Computed values

| crystal | space group | case | method | remark | volume [Å³ per atom] | observed |
|---|---|---|---|---|---|---|
| TiTaRu2Al4 | P4mm | - | PET-OMat-S (machine-learned potential) | - | 16 | - |
| GaY₄Zn₃ | R3̄m, #166 | at 1 GPa | SevenNet-0 (machine-learned potential) | - | 23 | - |
| ordered NiSi₀.₂₅Ge₀.₇₅ | Pm, #6 | +3% biaxial strain in the (010) plane | MACE-MPA-0 (machine-learned potential) | - | 13 | - |
| Al₄BaO₈Pb | Pm, #6 | - | PBEsol | - | 15 | - |
| bcc silver | - | +2.4% uniaxial strain along [001] | PBEsol | - | 17 | unstrained Ag (Fm-3m): volume 17.06 Å³/atom (diffraction) |
| AlNi₄Ru₃ | Pmmm, #47 | +1.5% biaxial strain in the (001) plane | r2SCAN | - | 12 | - |
| Ag₃AuSr₄ | Pmm2, #25 | - | r2SCAN+rVV10 | - | 30 | - |
| F₆NbSr | Fm3̄m, #225 | -2.4% uniaxial strain along [110] | LDA | - | 20 | - |
| AlIn2Sb3 | Imm2 | - | CHGNet 0.3.0 (machine-learned potential) | doubtful: it relaxed to a cell whose proportions differ from the given one's by over 8% | 28 | - |
| Al₄NiSn₂Y | R3̄m, #166 | - | PET-OMat-S (machine-learned potential) | - | 21 | - |
| Ga₅In₂PSb₆ | R3m, #160 | at 0.5 GPa | optPBE-vdW | - | 31 | - |
| ordered In₀.₇₅Al₀.₂₅P | R3̄m, #166 | +1.5% uniaxial strain along [0001] | PET-OMat-S (machine-learned potential) | - | 20 | - |
| KLa2MnO5 | Immm | spins parallel | LDA | doubtful | 14 | - |
| B₂InO₆Tl | R3̄, #148 | -3% biaxial strain in the (11-20) plane | LDA | - | 10 | - |
| layered hexagonal MgMoN₂ | - | - | MS2 | - | 10 | volume 9.68 Å³/atom (298 K, diffraction) |
| Ta2MoSiC4 | P3m1 | - | r2SCAN | - | 13 | - |
| LaInZnTeSe2 | Pm | - | r2SCAN | - | 32 | - |
| Ti4NiAg | P4/mmm | - | HSE06 | - | 16 | - |
| ScP (scandium phosphide) | P6̄m2, #187 | -3% uniaxial strain along [11-20] | PBEsol | - | 19 | unstrained ScP (Fm-3m): volume 18.74 Å³/atom (diffraction) |
| AlLaO₆ScY | R3, #146 | -1.5% uniaxial strain along [11-20] | r2SCAN+rVV10 | - | 12 | - |
| MoNbW₃ | Fmm2, #42 | at 6 GPa | r2SCAN | - | 16 | - |
| C₃Hf₂NZr₂ | R3̄m, #166 | - | SevenNet-l3i5 (machine-learned potential) | - | 13 | - |
| BiCaNPb₂ | P4/mmm, #123 | - | PBEsol | - | 24 | - |
| WCr10 | C2/m | +0.5% biaxial strain in the (010) plane | r2SCAN | - | 12 | - |